Computed values

crystal & space group & system & method & volume [A^3/atom] & observed \\
\hline
wurtzite BP & P63mc, No. 186 & +1.5% (10-10) biaxial strain & GFN1-xTB (tight binding) & 12.3 & unstrained BP (F-43m): volume = 11.77 Å³/atom (diffraction) \\
C15 LaIr2 & - & - & vdW-DF-C09 & 18.6 & volume = 18.92 Å³/atom (diffraction) \\